DFT results

Task: estimate the DFT-LDA result for a substitutional Ga impurity at the Zn site in Zn2Ni3Ba (P6/mmm) (x_Ga = 25%).
Answer: D(E) averaged from about 0.4 eV below to about 0.4 eV above E_F 0.503 states/eV per atom

Q: What does TM give for Ag2Pd9Nb (P4/mmm)?
A: The D(E) averaged from about 0.4 eV below to about 0.4 eV above E_F is 0.831 states/eV per atom.

Q: What does r²SCAN give for Ru2Al3 (I4/mmm)?
A: The D(E) averaged from about 0.4 eV below to about 0.4 eV above E_F is 0.285 states/eV per atom.

Q: What does HSE give for Hf3C2Si (P63/mmc)?
A: The D(E) averaged from about 0.4 eV below to about 0.4 eV above E_F is 0.234 states/eV per atom.

Q: What does HSE give for a neutral Mg vacancy (7-fold site) in Mg4PdAg2 (R-3m) (28-atom cell)?
A: The D(E) averaged from about 0.4 eV below to about 0.4 eV above E_F is 0.313 states/eV per atom.

Task: estimate the BEEF-vdW result for WNb3C4 (R-3m).
Answer: D(E) averaged from about 0.4 eV below to about 0.4 eV above E_F 0.392 states/eV per atom

Q: What does BLYP give for La substituting for Ba in BaYCu2Ge2 (P-3m1) (1 in 4)?
A: The D(E) averaged from about 0.4 eV below to about 0.4 eV above E_F is 0.484 states/eV per atom.

Q: What does r²SCAN give for GaCsP (Immm)?
A: The D(E) averaged from about 0.4 eV below to about 0.4 eV above E_F is 0.198 states/eV per atom.

Q: What does GGA-PBEsol give for a substitutional Hf impurity at the Y site (next to 5 P and 1 Se) in Y4P3Se (I4/mmm) (site fraction 1/16)?
A: The D(E) averaged from about 0.4 eV below to about 0.4 eV above E_F is 0.249 states/eV per atom.

Q: What does DFT-LDA give for TaZrSrBaO6 (F-43m)?
A: The D(E) averaged from about 0.4 eV below to about 0.4 eV above E_F is 0.189 states/eV per atom.

Task: estimate the MS1 result for a substitutional Mo impurity at the Mn site in MnYGe (Pnma) (site fraction 1/8).
Answer: D(E) averaged from about 0.4 eV below to about 0.4 eV above E_F 0.650 states/eV per atom, spin polarization near E_F -6.45 %, total magnetization of the cell 2.909 μB and largest atomic spin magnetic moment 3.610 μB

Q: What does HSE give for Ga6In2N7Sb (Pm)?
A: The D(E) averaged from about 0.4 eV below to about 0.4 eV above E_F is 0.080 states/eV per atom.

Task: estimate the HSE12 result for a substitutional Sc impurity at the Ta site in Co2Ta (Fd-3m) (site fraction 1/8) (remark: doubtful: the cells may be in different spin or electronic states, so their differences needn't come from the stated change).
Answer: D(E) averaged from about 0.4 eV below to about 0.4 eV above E_F 0.448 states/eV per atom, spin polarization near E_F 1.02 %, total magnetization of the cell 36.03 μB and largest atomic spin magnetic moment 2.241 μB

Q: What does r²SCAN give for a substitutional As impurity at the Sn site (6-fold site) in Sn2Ni3 (C2/m) (site fraction 1/12)?
A: The D(E) averaged from about 0.4 eV below to about 0.4 eV above E_F is 0.546 states/eV per atom.

Task: estimate the BEEF-vdW result for BiZr2As (P63/mmc).
Answer: D(E) averaged from about 0.4 eV below to about 0.4 eV above E_F 0.363 states/eV per atom

Experiment gives FeB (Pnma) an ordered moment of 1.1 μB (for Fe, 4 K, magnetisation).
Q: What does N12 give for FeB (Cmcm)?
A: The D(E) averaged from about 0.4 eV below to about 0.4 eV above E_F is 0.805 states/eV per atom, the spin polarization near E_F is -48.40 % and the largest atomic spin magnetic moment is 1.438 μB.